Calculated properties

## Li2SrZrCl8 (space group P-1)
r2SCAN+rVV10 results
quadrupole coupling size (Sr): 47.5 MHz
highest NQR line (Sr): 7.42 MHz
field gradient Vzz (Zr): 7.07 ×10²¹ V/m²
field gradient's asymmetry (Zr): 0.42
quadrupole coupling size (Zr): 30.1 MHz
highest NQR line (Zr): 8.74 MHz

## Ba3MnAmS6 (space group R-3c)
r2SCAN+rVV10 results
nearest neighbours (Mn–S): 2.50 Å
nearest neighbours (Am–S): 2.78 Å
nearest neighbours (Ba–S): 3.18 Å

## Sc2GaBi (space group Cmcm)
r²SCAN results
volume: 24 Å³/atom

## CaMg2Ir (space group Pnma)
r²SCAN results
states at the Fermi level: 0.41 per eV per atom

## Rb3ZnB5O10 (space group P2_1/c)
r²SCAN results
energy above hull: 0.0 meV/atom
cohesive energy: 5.76 eV/atom
density: 3.21 g/cm³

## Hf4Co3Cu (space group Pmm2)
r²SCAN results
volume: 16 Å³/atom

## Y5Ge2Sb2 (space group Cmce)
r2SCAN+rVV10 results
mean Bader charge (Y): 1.59 e
mean Bader charge (Ge): -2.09 e
mean Bader charge (Sb): -1.87 e

## NH4CoPO4·H2O (space group Pnma)
r2SCAN+U+rVV10 results
volume: 8 Å³/atom
expt.: CoPH6NO5 (Pmn21): volume = 8.44 Å³/atom (293 K, diffraction)

## KNa4GeAs3 (space group Pnma)
r2SCAN+rVV10 results
electron mass (along a): 0.49 m_e
electron mass (along c): 0.51 m_e
electron mass (along b): 0.63 m_e

## Cu2TcBr6 (space group R-3)
r2SCAN+rVV10 results
mean spins with what they induce (Tc): 3 μB

## CaLaMnNbO6 (space group Pc)
r2SCAN+U results
elastic constant (C46): 2.4 GPa

## Ti3Ta2NbC6 (space group C2/m)
r²SCAN results
wavelength (dip in reflectance): 610 nm
reflectance (dip in reflectance): 31 %